First-principles data

In experiments on KSbZn (P63/mmc), a = 4.54, c = 10.5 Å (diffraction). Within DFT (PBEsol), KSbZn [P6₃/mmc] (remark: doubtful) is found to have a lattice parameter c of 10.44 angstrom.
N₂SiZn [R3̄m] ((112̄0) in-plane biaxial strain of +2%) was studied in DFT (PBEsol), where its lattice parameter c equals 15.18 angstrom, its mass density equals 5.728 g/cc, its average nearest-neighbor distance ⟨dNN⟩ equals 1.991 angstrom, its minimum first-shell coordination distance d_min of N equals 1.913 angstrom, its longest N bond length in the first coordination shell equals 1.958 angstrom and its ε⊥ (normal to the (112̄0) plane) equals -0.798 %.
When unstrained N2NaTa (R-3m) is measured, a = 3.13, c = 17.013 Å (293 K, powder X-ray diffraction). Within DFT (r2SCAN), N₂NaTa [R3̄m] ((112̄0) in-plane biaxial strain of -0.8%) is found to have a lattice parameter c of 16.75 angstrom, a mass density of 8.209 g/cc, an average nearest-neighbor distance ⟨dNN⟩ of 2.190 angstrom, a minimum first-shell coordination distance d_min of N of 2.097 angstrom, a longest N bond length in the first coordination shell of 2.107 angstrom and an ε⊥ (normal to the (112̄0) plane) of 0.247 %.
Within DFT (PBEsol), ordered Ga₀.₅Al₀.₅N [R3̄m] ((112̄0) in-plane biaxial strain of -1%) is found to have a lattice parameter c of 14.20 angstrom, a mass density of 5.936 g/cc, an average nearest-neighbor distance ⟨dNN⟩ of 2.035 angstrom, a minimum first-shell coordination distance d_min of N of 2.020 angstrom, a longest N bond length in the first coordination shell of 2.091 angstrom and an ε⊥ (normal to the (112̄0) plane) of 0.396 %.
As measured, unstrained Au2Ba (P6/mmm) has a = 4.804, c = 4.119 Å. Au₂Ba [P6/mmm] ((101̄0) in-plane biaxial strain of +1%) was studied in DFT (PBEsol), where its lattice parameter c equals 4.169 angstrom, its mass density equals 10.72 g/cc, its average nearest-neighbor distance ⟨dNN⟩ equals 2.978 angstrom, its minimum first-shell coordination distance d_min of Au equals 2.756 angstrom, its longest Au bond length in the first coordination shell equals 2.758 angstrom and its ε⊥ (normal to the (101̄0) plane) equals -1.063 %.
Within DFT (PBEsol), Al₂BGaN₄ [I4̄2m] ((100) in-plane biaxial strain of +1.6%) is found to have a lattice parameter c of 8.452 angstrom, a mass density of 4.157 g/cc, an average nearest-neighbor distance ⟨dNN⟩ of 1.731 angstrom, a minimum first-shell coordination distance d_min of Ga of 1.979 angstrom, a longest Ga bond length in the first coordination shell of 1.979 angstrom and an ε⊥ (normal to the (100) plane) of -1.566 %.
Experimentally, BaO2 (CaC2 type, I4/mmm) at ambient pressure has c = 6.841 Å. Within DFT (PBEsol), tetragonal BaO₂ [I4/mmm] (at 2.5 GPa) (remark: doubtful) is found to have a lattice parameter c of 6.680 angstrom.
Within DFT (PBEsol), BeZnS2 [P-4m2] (-1.2% uniaxial strain along [100]) is found to have a lattice parameter c of 5.186 angstrom, a mass density of 3.485 g/cc, an average nearest-neighbor distance ⟨dNN⟩ of 2.164 angstrom, a minimum first-shell coordination distance d_min of Zn of 2.292 angstrom, a longest Zn bond length in the first coordination shell of 2.295 angstrom and an average lateral strain of 0.307 %.
Experimentally, unstrained NiZr2 (I4/mcm) has a density of 7.234 g/cm³ (single crystal, 293 K). Experimentally, unstrained NiZr2 (I4/mcm) has a = 6.49, c = 5.252 Å. Within DFT (PBEsol), NiZr₂ [I4/mcm] (-1.2% axial strain in the [100] direction) is found to have a lattice parameter c of 5.160 angstrom, a mass density of 7.562 g/cc, an average nearest-neighbor distance ⟨dNN⟩ of 2.667 angstrom, a minimum first-shell coordination distance d_min of Ni of 2.580 angstrom, a longest Ni bond length in the first coordination shell of 2.736 angstrom and an average lateral strain of 0.503 %.
AlB₂N₂P [I4̄m2] (-3.6% axial strain in the [100] direction) was studied in DFT (PBEsol), where its lattice parameter c equals 12.82 angstrom, its mass density equals 3.281 g/cc, its average nearest-neighbor distance ⟨dNN⟩ equals 1.743 angstrom, its minimum first-shell coordination distance d_min of B equals 1.665 angstrom, its longest B bond length in the first coordination shell equals 1.910 angstrom and its average lateral strain equals 0.577 %.
Within DFT (PBEsol), ordered In₀.₅Al₀.₅P [P4̄m2] ((100) in-plane biaxial strain of +2.4%) is found to have a lattice parameter c of 5.801 angstrom, a mass density of 3.599 g/cc, an average nearest-neighbor distance ⟨dNN⟩ of 2.441 angstrom, a minimum first-shell coordination distance d_min of P of 2.396 angstrom, a longest P bond length in the first coordination shell of 2.565 angstrom and an ε⊥ (normal to the (100) plane) of -1.500 %.
Within DFT (PBEsol), MgZnO2 [R-3m] (+1.5% biaxial strain in the (11-20) plane) is found to have a lattice parameter c of 14.84 angstrom, a mass density of 5.189 g/cc, an average nearest-neighbor distance ⟨dNN⟩ of 2.118 angstrom, a minimum first-shell coordination distance d_min of Zn of 2.145 angstrom, a longest Zn bond length in the first coordination shell of 2.177 angstrom and an ε⊥ (normal to the (112̄0) plane) of -0.953 %.
Within DFT (PBEsol), AlB₃N₄ [P4̄m2] ((100) in-plane biaxial strain of -0.75%) is found to have a lattice parameter c of 7.718 angstrom, a mass density of 3.514 g/cc, an average nearest-neighbor distance ⟨dNN⟩ of 1.615 angstrom, a minimum first-shell coordination distance d_min of Al of 1.811 angstrom, a longest Al bond length in the first coordination shell of 1.816 angstrom and an ε⊥ (normal to the (100) plane) of 0.224 %.
INaS₄ [I4₁/amd] was studied in DFT (r2SCAN) (remark: doubtful), where its lattice parameter c equals 18.45 angstrom and its mean radius of the first coordination shell around the sulfur site equals 1.930 angstrom.
In experiments on HfGeO4 (I41/a), a = 4.85, c = 10.5 Å (scheelite). HfGeO4 [I41/a] was studied in DFT (PBEsol) (remark: doubtful), where its lattice parameter c equals 10.44 angstrom.
As measured, AgGaS2 (I-42d) has a = 5.75, c = 10.29 Å (chalcopyrite, 298 K). chalcopyrite AgGaS₂ was studied in DFT (PBEsol) (remark: doubtful), where its lattice parameter c equals 10.49 angstrom.
Measurements on unstrained B2Zr (P6/mmm) find a density of 6.085 g/cm³. Measurements on unstrained B2Zr (hexagonal, P6/mmm) find a = 3.156, c = 3.537 Å. Within DFT (PBEsol), AlB2-type B₂Zr (-0.8% axial strain in the [112̄0] direction) is found to have a lattice parameter c of 3.516 angstrom, a mass density of 6.234 g/cc, an average nearest-neighbor distance ⟨dNN⟩ of 2.048 angstrom, a minimum first-shell coordination distance d_min of B of 1.810 angstrom, a longest B bond length in the first coordination shell of 1.822 angstrom and an average lateral strain of 0.123 %.
When unstrained C (graphite, P63/mmc) is measured, a = 2.461, c = 6.703 Å. When unstrained C (hexagonal diamond, P63/mmc) is measured, the density is 3.51 g/cm³ (theoretical density). Within rev-vdW-DF2, graphite (C) [P6₃/mmc] (-4.5% axial strain in the [112̄0] direction) is found to have a lattice parameter c of 6.575 angstrom, a mass density of 2.387 g/cc, an average nearest-neighbor distance ⟨dNN⟩ of 1.387 angstrom, a minimum first-shell coordination distance d_min of C of 1.387 angstrom, a longest C bond length in the first coordination shell of 1.424 angstrom and an average lateral strain of 0.257 %.
Within DFT (PBEsol), Al₂BP₃ [I4̄m2] (-1% axial strain in the [100] direction) is found to have a lattice parameter c of 16.06 angstrom, a mass density of 2.547 g/cc, an average nearest-neighbor distance ⟨dNN⟩ of 2.194 angstrom, a minimum first-shell coordination distance d_min of B of 2.075 angstrom, a longest B bond length in the first coordination shell of 2.089 angstrom and an average lateral strain of 0.203 %.
AsB₂Sb [P4̄m2] ((100) in-plane biaxial strain of +1%) was studied in DFT (PBEsol), where its lattice parameter c equals 5.071 angstrom, its mass density equals 5.681 g/cc, its average nearest-neighbor distance ⟨dNN⟩ equals 2.150 angstrom, its minimum first-shell coordination distance d_min of Sb equals 2.235 angstrom, its longest Sb bond length in the first coordination shell equals 2.245 angstrom and its ε⊥ (normal to the (100) plane) equals -0.307 %.
Experiment gives unstrained Si (Fd-3m) a density of 2.3 g/cm³ (298 K, rounded value). Experiment gives unstrained Si (δ-Si, α-La type, P63/mmc) a = 3.8, c = 6.28 Å (decompressed from β-Si). 2H-Si (+0.8% axial strain in the [112̄0] direction) was studied in DFT (PBEsol), where its lattice parameter c equals 6.319 angstrom, its mass density equals 2.315 g/cc, its average nearest-neighbor distance ⟨dNN⟩ equals 2.349 angstrom, its minimum first-shell coordination distance d_min of Si equals 2.349 angstrom, its longest Si bond length in the first coordination shell equals 2.367 angstrom and its average lateral strain equals -0.159 %.
BeZn2S3 [P3m1] (+1% biaxial strain in the (10-10) plane) was studied in DFT (PBEsol), where its lattice parameter c equals 9.119 angstrom, its mass density equals 3.676 g/cc, its average nearest-neighbor distance ⟨dNN⟩ equals 2.212 angstrom, its minimum first-shell coordination distance d_min of Zn equals 2.292 angstrom, its longest Zn bond length in the first coordination shell equals 2.327 angstrom and its ε⊥ (normal to the (101̄0) plane) equals -0.781 %.
In experiments on CLi (Immm), a = 3.652, b = 4.831, c = 5.434 Å (diffraction, on the paper's own axes). CLi [Immm] (at 4 GPa) was studied in DFT (r2SCAN) (remark: doubtful), where its lattice parameter c equals 5.173 angstrom.
In experiments on unstrained BrKO3 (R3m), a = 6.014, c = 8.156 Å. Within DFT (r2SCAN), BrKO₃ [R3m] ((0001) in-plane biaxial strain of +3.6%) (remark: doubtful) is found to have a lattice parameter c of 7.849 angstrom.
Within DFT (PBEsol), AlAs₂B [P4̄m2] (+0.5% axial strain in the [100] direction) is found to have a lattice parameter c of 5.414 angstrom, a mass density of 4.306 g/cc, an average nearest-neighbor distance ⟨dNN⟩ of 2.217 angstrom, a minimum first-shell coordination distance d_min of Al of 2.404 angstrom, a longest Al bond length in the first coordination shell of 2.407 angstrom and an average lateral strain of -0.090 %.
CGe [R3̄m] (+1% axial strain in the [11̄00] direction) was studied in DFT (PBEsol), where its lattice parameter c equals 16.38 angstrom, its mass density equals 5.654 g/cc, its average nearest-neighbor distance ⟨dNN⟩ equals 1.781 angstrom, its minimum first-shell coordination distance d_min of Ge equals 2.005 angstrom, its longest Ge bond length in the first coordination shell equals 2.013 angstrom and its average lateral strain equals -0.135 %.
CdSO4 [I-4] was studied in DFT (PBEsol) (remark: doubtful), where its lattice parameter c equals 7.618 angstrom.
When unstrained MoP (P-6m2) is measured, the density is 7.34 g/cm³. When unstrained MoP (WC type, hexagonal, P-6m2) is measured, a = 3.23, c = 3.207 Å. Within DFT (PBEsol), MoP [P-6m2] (+1.5% biaxial strain in the (10-10) plane) is found to have a lattice parameter c of 3.221 angstrom, a mass density of 7.327 g/cc, an average nearest-neighbor distance ⟨dNN⟩ of 2.448 angstrom, a minimum first-shell coordination distance d_min of Mo of 2.448 angstrom, a longest Mo bond length in the first coordination shell of 2.460 angstrom and an ε⊥ (normal to the (101̄0) plane) of -1.187 %.
In experiments on unstrained NaO2Rh (R-3m), a = 3.097, c = 15.527 Å (diffraction). O3-NaO₂Rh [R3̄m] ((112̄0) in-plane biaxial strain of +3%) was studied in DFT (PBEsol), where its lattice parameter c equals 15.74 angstrom, its mass density equals 5.837 g/cc, its average nearest-neighbor distance ⟨dNN⟩ equals 2.153 angstrom, its minimum first-shell coordination distance d_min of Rh equals 2.068 angstrom, its longest Rh bond length in the first coordination shell equals 2.092 angstrom and its ε⊥ (normal to the (112̄0) plane) equals -1.770 %.
Within DFT (PBEsol), AlBP₂ [P4̄m2] (-2% axial strain in the [100] direction) is found to have a lattice parameter c of 5.244 angstrom, a mass density of 2.677 g/cc, an average nearest-neighbor distance ⟨dNN⟩ of 2.095 angstrom, a minimum first-shell coordination distance d_min of B of 2.019 angstrom, a longest B bond length in the first coordination shell of 2.041 angstrom and an average lateral strain of 0.336 %.
In the lab, unstrained NbB2 (C32 (AlB2 type), P6/mmm) shows a = 3.11, c = 3.27 Å. In the lab, unstrained NbB2 (hexagonal, P6/mmm) shows a density of 6.98 g/cm³. AlB2-type NbB2 [P6/mmm] (-2% uniaxial strain along [11-20]) was studied in DFT (PBEsol), where its lattice parameter c equals 3.314 angstrom, its mass density equals 7.042 g/cc, its average nearest-neighbor distance ⟨dNN⟩ equals 1.981 angstrom, its minimum first-shell coordination distance d_min of Nb equals 2.418 angstrom, its longest Nb bond length in the first coordination shell equals 2.440 angstrom and its average lateral strain equals 0.482 %.
When Li3P (P63/mmc) is measured, a = 4.273, c = 7.594 Å (Na3As type) and the density is 1.43 g/cm³ (Na3As type, 298 K). Within DFT (r2SCAN), hexagonal Li₃P [P6₃/mmc] is found to have a lattice parameter c of 7.549 angstrom and a mass density of 1.482 g/cc.